Experiment gives O2 V1 (low-temperature phase, P21/c) at ambient pressure a highest zone-centre phonon of 710 cm⁻¹ (infrared-active, E perpendicular to a_m, infrared spectroscopy). According to MACE-MPA-0 (machine-learned potential), O2 V1 [Fm3̄m] (at 6 GPa) (remark: without LO-TO splitting) has a highest Γ-point phonon frequency of 460 1/cm.
At the PBE+rVV10L level, Ba2ZrPbO6 [Fm-3m] (-2% biaxial strain in the (001) plane) (remark: doubtful) shows a direction-averaged hole mass mh (harmonic mean) of 1.208 m_0.
At the LAK level, a freestanding sheet of Ge2 S1 Se1 (uniaxial Δa/a0 = +2%, with a the shortest lattice vector) (remark: doubtful) shows an ionisation energy of 4.37 eV.
At the DFT-PBE level, MnFeCo2 [P2/m] shows a net spin moment of 2.20 Bohr magnetons per atom.
According to DFT-PBEsol, Al2 N5 Sc1 Y2 [R3m] has a mass per unit volume of 4.096 g/cm3, an average nearest-neighbour interatomic distance of 2.018 Å, an a of 3.382 Å, a cell length c of 42.57 Å and an average Y-site bond length (4 nearest neighbors) of 2.196 Å.
At the DFT-PBE level, a freestanding sheet of Cd1 Cl4 Zn1 (biaxially strained in plane by +0.5%) shows a computed band gap Eg of 4.01 eV.
According to PET-MAD-S 1.6 (machine-learned potential), Cd1 Te2 Zn1 [P3m1] (-1% equibiaxial strain in (0001)) has an E(ε) − E(0) of 1.528 meV atom⁻¹ and an average in-plane stress (tensile positive) of -0.790 GPa.
According to DFT-PBE, C1 Si2 [P3m1] has a mass per unit volume of 2.921 g/cm3, an average nearest-neighbour interatomic distance of 1.970 Å, an a of 3.225 Å, a cell length c of 8.606 Å and an average C-site bond length (4 nearest neighbors) of 1.940 Å.
At the AM05 level, I1 Mg1 P1 Zn1 [P3m1] (+0.8% equibiaxial strain in (0001)) shows an E(ε) − E(0) of 1.105 meV atom⁻¹ and an average in-plane stress (tensile positive) of 0.764 GPa.
In experiments on Cd1 Te1 (F-43m) at ambient pressure, the volume is 34.01 Å³/atom (diffraction). At the SevenNet-l3i5 (machine-learned potential) level, Cd1 Te1 (at 1 GPa) shows a volume of 35.4 Å^3/atom.
At the DFT (LDA) level, Ba2ZrHfO6 [P4/mmm] (started as Pmmm) shows a structural energy difference relative to the P4/mmm form of 0.00 meV atom⁻¹.
In the lab, PtFe (tetraferroplatinum, tetragonal, P4/mmm) shows a density of 15.16 g/cm³. At the DFT-PBEsol level, PtFe [Pm-3m] (remark: not the ground state) shows a mass per unit volume of 15.14 g/cm3, an average nearest-neighbour interatomic distance of 2.615 Å, an a of 3.019 Å and an average Pt-site bond length (8 nearest neighbors) of 2.615 Å.
According to DFT-PBEsol, Hf1 O4 Ti1 [P4̄2₁m] (-1.2% equibiaxial strain in (001)) has an E(ε) − E(0) of 3.824 meV atom⁻¹ and an average in-plane stress (tensile positive) of -4.555 GPa.
At the MACE-MPA-0 (machine-learned potential) level, HfTiSi4 [Amm2] (+2% uniaxial strain along [100], other dimensions held) shows an E(ε) − E(0) of 6.172 meV atom⁻¹ and a stress along the uniaxial loading direction (positive for tension) of 6.319 GPa.
In experiments on unstrained Ga1 In1 O4 Zn1 (R-3m), the band gap is 3.27 eV (powder, optical gap). According to AM05, Ga1 In1 O4 Zn1 [R3m] (+2% uniaxial deformation along [112̄0]) has a computed band gap Eg of 1.19 eV.
According to PET-MAD-S 1.6 (machine-learned potential), elpasolite Cs₂LiYCl₆ [Fm3̄m] (-1% uniaxial deformation along [110]) has an E(ε) − E(0) of 0.328 meV atom⁻¹ and a stress along the uniaxial loading direction (positive for tension) of -0.360 GPa.
At the rSCAN level, Ba1 Bi1 Li1 [P6̄m2] shows a direction-averaged hole mass mh (harmonic mean) of 0.138 m_0.
At the SevenNet-0 (machine-learned potential) level, Y3Ir2Ga2Sb2 [C2/m] (+1% uniaxial strain along [001]) shows a volume of 21.5 Å^3/atom.
According to DFT-PBEsol, HgCePd [P-62m] has a computed band gap Eg of 0.00 eV.
According to MACE-MPA-0+D3(BJ) (machine-learned potential), SbTaO4 [Cmmm] (remark: without LO-TO splitting) has a highest Γ-point phonon frequency of 685 1/cm.
According to DFT (LDA), Ge1 Sc2 Se2 Te2 [Imm2] (-1% equibiaxial strain in (001)) has a volume of 24.1 Å^3/atom.
According to DFT-PBEsol, Ge1 O6 Si2 [C222] (+0.75% equibiaxial strain in (001)) has an a of 5.181 Å, a lattice parameter b of 9.115 Å, a cell length c of 5.616 Å, a mass per unit volume of 2.814 g/cm3, an average nearest-neighbour interatomic distance of 1.632 Å and a minimum first-shell distance around Ge of 1.733 Å.
As measured, RhSe2 (Pa-3) has a = 5.982 Å (diffraction) and a density of 8.03 g/cm³ (pyrite, powder, experimental density). According to PBE+D3(BJ), pyrite-type RhSe₂ has an a of 6.025 Å, a mass per unit volume of 7.921 g/cm3, an average nearest-neighbour interatomic distance of 2.501 Å and a minimum nearest-neighbour distance for Rh of 2.501 Å.
According to DFT-r2SCAN, C6 Si1 Ta5 V2 [R3m] (+1% equibiaxial strain in (0001)) has an out-of-plane strain ε⊥ for the (0001) orientation of -0.742 %.